| Formula | Space group | Case | Theory | Remark | Result | measured |
|---|---|---|---|---|---|---|
| CCdN2(110) surface | I-42d | 3.4 Å film | DFT (LDA) | doubtful: it includes the strain energy of another functional's geometry | surface energy 0.36 J/m² | - |
| Al2CaSe4 | Cccm | Zn atom occupying an Al lattice site (Zn_Al), 1 in 12 | DFT-HSE06 | - | calculated widest gap near the Fermi level 3.626 eV; calculated gap between filled and empty levels 0.000 eV | - |
| Cl6HgMnRb2(100) surface | Fm-3m | 14.4 Å film | MACE-MPA-0 (machine-learned potential) | not the ground state | surface energy 0.14 J/m² | - |
| Au3CaZn3 | P6_3/m | - | DFT-HSE06 | doubtful | density of states within about 0.4 eV of the Fermi level 0.207 states/eV per atom | - |
| Bi4HfZr3 | Pmmn | Na atom occupying a Hf lattice site (Na_Hf), 1 in 4 | DFT-PBEsol | - | lattice constant a 5.636 Å; lattice constant b 11.27 Å; lattice constant c 6.213 Å; mean distance from the doped site to its 10 nearest neighbours 3.227 Å; change in volume per atom 0.709 % | - |
| AgCuHgSe2SiTe2 | Aem2 | - | MACE-MPA-0+D3(BJ) (machine-learned potential) | - | formation energy -0.14 eV per atom | - |
| ClLi(100) surface | P4_2/mnm | 13.1 Å film | DFT (LDA) | - | calculated smallest direct gap 5.506 eV | bulk ClLi (Fm-3m): band gap 9.4 eV |
| Pd6WZn | P4/mmm | - | BLYP | - | density of states within about 0.4 eV of the Fermi level 0.487 states/eV per atom | - |
| Ba2PbSe4Sr | P2/m | neutral Se monovacancy (V_Se) (next to 3 Ba, 2 Pb and 1 Sr), 32-atom cell | GW (G0W0@r²SCAN) | - | calculated gap between filled and empty levels 1.943 eV | - |
| AgO8W2Y | C2/m | - | RS-DDH | - | calculated widest gap near the Fermi level 5.069 eV; calculated gap between filled and empty levels 5.069 eV | - |
| IrV5 | Cmmm | - | r²SCAN+rVV10 | - | volume 13.1 Å³ per atom | - |
| NbO5V | Pnma | Mn atom occupying a Nb lattice site (Mn_Nb), 1 in 4 | r²SCAN+rVV10 | - | net spin moment of the cell 2.002 μB; largest spin moment on one atom 2.342 μB | - |
| W2S3Te | P2/m | sheet, 1 layer | TASK | - | calculated band gap 1.91 eV | - |
| La2OSe2(100) surface | Cmc2_1 | 6.2 Å film | HISS+SOC | - | electron affinity 2.25 eV | - |
| Nb4Sn3 | I4/mmm | - | DFT-r2SCAN | - | volume 19.6 Å³ per atom | - |
| TaH2 | Fm-3m | (111) surface, 10.4 Å film | DFT-PBEsol | - | calculated band gap 0.00 eV | - |